Simulation summary

Calculations on the (100) surface of orthorhombic Ga₅AsSb₄ (space group Imm2, #44) (thickness t = 8.7 Å) with PBE yield a calculated band gap of 0.64 eV. When bulk GaAs0.2Sb0.8 (alloy, F-43m) is measured, the band gap is 0.68 eV (polycrystal, 300 K, optical).
Calculations on orthorhombic TiPtSi₂ (space group Pmn2₁, #31) with SevenNet-l3i5 (machine-learned potential) yield a shear modulus (Hill average) of 48.01 GPa and a Young's modulus (Hill average) of 130.3 GPa.
With PBE, we obtain for a film with its surfaces parallel to the (11-20) planes of SrAl₂Si₂ (ca. 8 Å thick, in the ordered crystal's own setting) an electron affinity of 3.23 eV.
Calculations on monoclinic HfZrTi₂O₈ (space group Pm, #6) with r2SCAN yield a calculated band gap of 3.19 eV.
With LDA, we obtain for the point defect Sb_Se (site 2 of 5) in triclinic Se₅S (space group P1, #1) (4% Sb doping) a calculated widest gap near the Fermi level of 0.364 eV and a calculated gap between filled and empty levels of 0.000 eV.
With PBE+D3(BJ), we obtain for monoclinic HfZrV₂Te₈ (space group P2/m, #10) a magnetic moment of 0.20 μB per atom.
Calculations on tetragonal KNa₂AsO₄ (space group I-42m, #121) with PBEsol0 yield a calculated widest gap near the Fermi level of 6.189 eV and a calculated gap between filled and empty levels of 6.189 eV.
Calculations on a neutral H interstitial in calcite-type InBO3 (space group R-3c) (40-atom cell, from the pure elements) with PBE yield a formation energy of 1.74 eV.
With PBE0@PBE, we obtain for the (010) surface of HfZrO4 (space group P21/m) (5.4 Å film) a calculated band gap of 6.29 eV.
With PW91, we obtain for tetragonal Fe₂CoNi (space group P4/mmm, #123) a density of states within about 0.4 eV of the Fermi level of 0.988 states/eV per atom, a spin polarisation near the Fermi level of -68.67 % and a largest spin moment on one atom of 2.650 μB.
Calculations on tetragonal SrCaPBr (space group P4/mmm, #123) with PBEsol yield a lattice constant a of 4.335 Å and a lattice constant c of 5.855 Å.
Calculations on the (10-10) surface of hexagonal close-packed Al (thickness t = 9.8 Å) with PET-MAD-S 1.6 (machine-learned potential) yield a surface energy of 0.96 J/m². Experimentally, Al (Fm-3m) has a mean surface energy of 1.14 J/m² (at 23-32% of melting temperature, possibly oxidized surface, void annealing).
Calculations on rhombohedral Sn₂CGe (space group R3m, #160) with MACE-MPA-0 (machine-learned potential) (remark: without LO-TO splitting) yield a highest zone-center phonon of 474 cm⁻¹.
Calculations on a two-dimensional crystal of 3R-WS₂ (2-layer-thick film) with r2SCAN+D3(BJ) (remark: doubtful) yield an ionization energy of 5.45 eV. As measured, WS2 (R3m) has an ionisation energy of 5.74 eV (film, 1 layer).
Calculations on a neutral Ru vacancy in RuAl2 (space group I4/mmm) (27-atom cell, Al-rich) with WC (remark: doubtful: it includes the strain energy of another functional's geometry) yield a formation energy of 0.92 eV.
Calculations on the point defect Pt_Co in rhombohedral Hf₂CoAuSn₂ (space group R3m, #160) (1 in every 4 substituted) with SCAN (remark: doubtful: the cells may be in different spin or electronic states, so their differences needn't come from the stated change) yield a calculated widest gap near the Fermi level of 0.828 eV.
Calculations on Zn2SiGeAs4 (space group I-4) with PBE yield an electron effective mass of 0.03 electron masses.
Calculations on the point defect Se_As (site 5 of 6) in trigonal In₂AlAs₃ (space group P3m1, #156) (1 in every 24 substituted) with r2SCAN yield a lattice constant a of 4.225 Å, a lattice constant c of 20.79 Å, a mean distance from the doped site to its 4 nearest neighbours of 2.737 Å and a change in volume per atom of 0.882 %.
With optB88-vdW, we obtain for the (100) surface of orthorhombic WMoSi₄ (space group Cmmm, #65) (thickness t = 11.4 Å) a calculated band gap of 0.00 eV.
Calculations on rhombohedral TiFeCl₆ (space group R3, #146) with rev-vdW-DF2 yield a lattice constant a of 6.036 Å, a lattice constant c of 17.14 Å, a density of 2.914 g/cm³, a mean distance to the nearest neighbour of 2.371 Å and a mean spacing of the layers of 5.713 Å.
With PBEsol, we obtain for a film with its surfaces parallel to the (100) planes of CoP (approximately 8 Å thick, with B on the outermost P sites) a density of states within about 0.2 eV of the Fermi level of 0.622 states/eV per atom.
With rSCAN, we obtain for Sn substituting for Al (site 5 of 5) in WMoAl10 (space group P312) (1 in 30) (remark: doubtful: it includes the strain energy of another functional's geometry) a substitution energy of 1.35 eV.
With PBEsol, we obtain for the point defect O_N (next to 1 Al and 3 Ga) in trigonal GaAlN₂ (space group P3m1, #156) (25% O doping, +0.5% biaxial strain in the (0001) plane) a lattice constant a of 3.162 Å, a lattice constant c of 5.269 Å, a mean distance from the doped site to its 4 nearest neighbours of 2.027 Å and a change in volume per atom of 3.667 %.
With PBEsol, we obtain for a (110) film of CuSn4 (about 8 Å thick, with In for the outermost Sn) (remark: doubtful) a work function of 4.20 eV.